Q: What does WC give for ordered Sn₀.₂₅Si₀.₇₅O₂ [Fmm2, #42] (P = 4 GPa) (remark: doubtful)?
A: The harmonic mean of the directional hole effective masses is 1.957 mₑ.

Q: What does MACE-MPA-0 (machine-learned potential) give for MnCuAg2 [P4/mmm] (remark: not the ground state)?
A: The formation energy is 0.18 eV per atom.

Task: estimate the DFT-PBE result for KO₂STa [P4/mmm, #123] (P = 10 GPa).
Answer: calculated band gap 0.78 eV

Task: estimate the PBE+SOC result for MgRh [Pm3̄m, #221] (at the lattice parameters of MgAg).
Answer: ⟨vF⟩ 4.540 10⁵ m/s

Q: What does DFT-PBE give for a freestanding sheet of Bi₂Te₃ (in-plane strain: +1%, biaxial)?
A: The ionisation energy is 5.48 eV.

Q: What does PBE+U give for BaGd₂MnO₅ [P4/mbm, #127]?
A: The unit-cell parameter a is 6.669 Å and the c-axis lattice parameter is 6.020 Å.

Task: estimate the rev-vdW-DF2 result for a freestanding sheet of NbS₄W.
Answer: vacuum work function 6.11 eV

Task: estimate the rSCAN result for ZrTa2Si6 [C222].
Answer: DOS within ~0.2 eV of EF 0.202 states/eV per atom

When Fe (Im-3m) is measured, the volume is 11.73 Å³/atom (diffraction).
Task: estimate the DFT-PBEsol result for Fe [Fm3̄m, #225] (remark: doubtful).
Answer: average volume per atom 9.8 A^3/atom

Task: estimate the HSE06@PBE result for As4P3Cl3 [Pc] (+2.25% biaxial strain in the (001) plane, other dimensions held).
Answer: calculated minimum direct band gap 1.237 eV

Q: What does DFT-PBEsol give for AlCuTa [Amm2, #38] (P = 6 GPa)?
A: The DOS within ~0.4 eV of EF is 0.553 states/eV per atom.

In the lab, Ga0.75Al0.25N (alloy, P63mc) shows a band gap of 3.95 eV (film, 106 nm, 300 K, spectroscopic ellipsometry).
Task: estimate the B3LYP+D3(BJ)-ATM result for ordered Ga₀.₇₅Al₀.₂₅N [R3̄m, #166].
Answer: calculated minimum direct band gap 3.236 eV

Task: estimate the PET-MAD-S 1.6 (machine-learned potential) result for PtS₈Ti₃ [R3̄m, #166] (remark: without LO-TO splitting).
Answer: highest optical phonon frequency at Γ 367 cm-1

Q: What does CHGNet 0.3.0 (machine-learned potential) give for Al₂GaO₆Sc [R3, #146] ((101̄0) in-plane biaxial strain of +2.4%)?
A: The average volume per atom is 10.1 A^3/atom.

Q: What does DFT-PBEsol give for CdSnS2 [P4/mmm] (remark: doubtful)?
A: The ⟨vF⟩ is 6.896 10⁵ m/s.

Q: What does DFT-PBEsol give for Al₂CoIr [P4/mmm, #123] ([110] axis strained by +2%, remaining dimensions unchanged)?
A: The magnetic moment per atom is 0.05 μ_B/atom.

Task: estimate the r2SCAN+rVV10 result for AlInN₃Y [P3m1, #156] (remark: without LO-TO splitting).
Answer: highest optical phonon frequency at Γ 654 cm-1

Q: What does DFT-r2SCAN give for a freestanding sheet of CCl₄OSc₄?
A: The DOS within ~0.2 eV of EF is 0.314 states/eV per atom.

Q: What does SevenNet-0 (machine-learned potential) give for BaNbO₆SrZr [P4mm, #99]?
A: The formation energy is -3.00 eV per atom.

Q: What does DFT-PBEsol give for ordered In₀.₅Al₀.₅P₀.₅Sb₀.₅ [Pmm2, #25]?
A: The isotropic shear modulus μ (Hill approximation) is 29.36 GPa, the Hill Young's modulus EH is 75.66 GPa, the VRH Poisson's ratio is 0.289, the Vickers hardness HV from an empirical formula is 4.433 GPa and the longitudinal sound velocity vl (polycrystalline) is 4.669 km s⁻¹.

Q: What does DFT-PBE give for ordered Ta₀.₅Nb₀.₅ [Pm3̄m, #221] (remark: without LO-TO splitting)?
A: The highest optical phonon frequency at Γ is 191 cm-1.

Measurements on unstrained MnPd (Pm-3m) find a volume of 15.63 Å³/atom (diffraction).
Task: estimate the DFT-PBEsol result for B2 MnPd [Pm-3m] (+0.5% biaxial strain in the (001) plane).
Answer: average volume per atom 14.0 A^3/atom

Task: estimate the DFT-PBE result for CdMg₂Pb [Pmm2, #25] ((100) in-plane biaxial strain of -1%).
Answer: average of the two in-plane principal stresses (tension taken as positive) -0.730 GPa

Q: What does rev-vdW-DF2 give for CdSn2O3 [P4/nmm] (on the lattice of MgSn2O3)?
A: The avg. NN distance rNN is 2.213 Å and the average of the 4 shortest interatomic distances from the Cd site is 2.167 Å.